tetragonal Hf8N5 in P-4m2 was studied in the bands' velocities (r²SCAN, with PBEsol's spin-orbit correction), where its plasma energy ħω_p (r2SCAN) equals 3.27 eV.

Within r²SCAN+rVV10, BaPdGe2 in Cmcm is found to have a density of 6.96 g/cm³, an energy relative to competing phases of 30 meV/atom, an atomization energy per atom of 4.36 eV per atom and a density of states at the Fermi level of 0.57 per eV per atom.

Within r²SCAN, from the optical spectrum, hexagonal W2N3 (ditungsten trinitride) in P6_3/mmc is found to have an intraband plasma frequency of 3.72 eV.

trigonal Cd7MgO8 in P3m1 was studied in r²SCAN with the gap of HSE06, with independent particles, where its optical constant k of the film at 532 nm equals 0.48 and its n_film(532 nm) equals 2.13.

Within r²SCAN+U with the gap of HSE06, with independent particles, monoclinic MnSiO3 (manganese metasilicate) in C2/c is found to have an optical constant k of the film at 248 nm of 0.01 and a n_film(248 nm) of 1.86.

ZnBe2Te3 in Cc was studied in Boltzmann equation in the hybrid HSE06, where its relative weight of the Wigner coherence term in κ_lat at 300 K (BTE with the HSE06 hybrid functional) equals 0.56 %, its lattice thermal conductivity anisotropy κ_max/κ_min at 300 K (HSE06) equals 1.13, its κL along the lowest-κL direction (HSE06, 300 K) equals 16.89 W/mK, its mean relative phonon linewidth at 300 K (HSE06) equals 0.5 % and its average lattice thermal conductivity at 300 K from the Boltzmann transport equation (HSE06) equals 18.12 W/mK.

Within AMSET without the carriers' screening of phonons (r²SCAN's bands fitted to HSE06's, with spin-orbit coupling), chalcopyrite zinc silicon arsenide is found to have a hole mobility at 600 K (AMSET) of 125 cm²/(V s), an AMSET-calculated p-type power factor maximized over carrier concentration at 600 K of 39.0 μW/(cm K²), a p-type Seebeck coefficient S (10¹⁹ cm⁻³, 600 K, AMSET) of 357 uV/K, a figure of merit zT at 600 K and optimal hole doping, using an assumed value of κl of 0.96, an AMSET hole mobility along the second-best axis at 600 K of 116 cm²/(V s) and a polar optical phonon scattering rate of holes in the pure crystal at 600 K of 28.3 per ps.

orthorhombic GaY3O in Cmcm was studied in r²SCAN, where its shear modulus μ equals 57 GPa and its Young's modulus E equals 140 GPa.

Within r²SCAN, AgZnGaTe3 in I-42d (temperature: 300) is found to have a lattice thermal conductivity along the c axis at 300 K (BTE, r2SCAN) of 2.27 W/mK.

hexagonal CrSr3Se5(10-10) in P6_3/mcm was studied in r²SCAN, where its work function Φ equals 2.4 eV.

Within r²SCAN+rVV10, monoclinic Ba3Ge2N2 in P2_1/m is found to have an incompressibility of 47 GPa.

Within r²SCAN, marcasite-type ruthenium diarsenide in Pnnm is found to have a r2SCAN-BTE κl ∥ a at 300 K of 33.49 W/mK, a lattice thermal conductivity along the b axis at 300 K (BTE, r2SCAN) of 33.56 W/mK, a lattice thermal conductivity along the c axis at 300 K (BTE, r2SCAN) of 36.75 W/mK, a phonon mean free path at which the normalized cumulative κL reaches 0.5 (BTE with r2SCAN, T = 300 K) of 47.1 nm, an average LTC at 300 K excluding isotope scattering, from r2SCAN Boltzmann transport calculations of 38.04 W/mK and a 4-phonon to total scattering rate ratio for heat-carrying modes (phonon BTE, r2SCAN, 300 K) of 5.8 %. Measurements on it find a thermal conductivity of 16 W/(m K) (polycrystal, 295 K, laser flash).

orthorhombic Si2Se in Cmcm was studied in r²SCAN, where its incompressibility equals 29 GPa.

hexagonal Bi3OS3 in P6_3/m was studied in r²SCAN, intrinsic part, bands filled at 300 K, where its SHC for spin along the spin-current direction (r2SCAN) equals 301 ħ/e S/cm and its spin Hall conductivity σSH from the r2SCAN meta-GGA equals 182 ħ/e S/cm.

hexagonal CdSHI in P6_3mc was studied in at 0 K, r²SCAN+rVV10, where its largest component of the clamped Pockels tensor equals 4.74 pm/V, its highest clamped EO figure of merit n³r equals 39.5 pm/V and its best-direction ratio of clamped n³r to the dielectric constant along the field equals 6.87 pm/V.

Within HSE, Er3Fe5O12 in Ia-3d (remark: 4f levels left out) is found to have a calculated Eg^dir of 3.30 eV.

tetragonal AlGaCdSe4 in I-4 was studied in HSE, where its calculated Eg^dir equals 2.60 eV, its density equals 4.74 g/cm³ and its energy relative to competing phases equals 0 meV/atom.

Within r²SCAN, TaAs6O12 in R-3 is found to have a formation energy per atom of -1.5 eV per atom.

Within r²SCAN+U, rhombohedral Ni4MgO8 in R-3m is found to have a magnetisation with non-collinear order allowed of 0.00 T and a stabilization energy of the lowest collinear or noncollinear state relative to the ferromagnet of 5 meV per magnetic atom.

monoclinic InAu3Li6 in P2_1/m was studied in G₀W₀@r²SCAN, where its inelastic lifetime τ of 2 eV electrons in the G0W0 approximation equals 4.9 fs, its G₀W₀ IMFP for 2 eV electrons equals 3.4 nm, its G₀W₀ IMFP for 5 eV electrons equals 1.01 nm, its τh at 2 eV (G₀W₀) equals 5.8 fs and its G0W0 hole inelastic mean free path at 2 eV equals 2.9 nm.

Within GGA-PBEsol, cubic WTi2Sc in Fm-3m is found to have a mean atomic volume of 17 Å3/atom.

Within AMSET, without screening, in r²SCAN with spin-orbit coupling, tetragonal Ga4GeSb2Se in I-42m (temperature: 600, carriers: electrons, doping: 19) is found to have an electron mobility at 600 K (AMSET) of 897 cm²/(V s) and an AMSET-predicted Seebeck coefficient α at 600 K for 10¹⁹ cm⁻³ electron doping of -188 uV/K.

Within the bands' velocities (r²SCAN, with PBEsol's spin-orbit correction), Hf6NiSb2 in P-62m is found to have a plasma energy ħω_p (r2SCAN) of 3.27 eV.

Within r²SCAN, tetragonal GaCaN(110) in P4/nmm is found to have a work function Φ of 3.4 eV.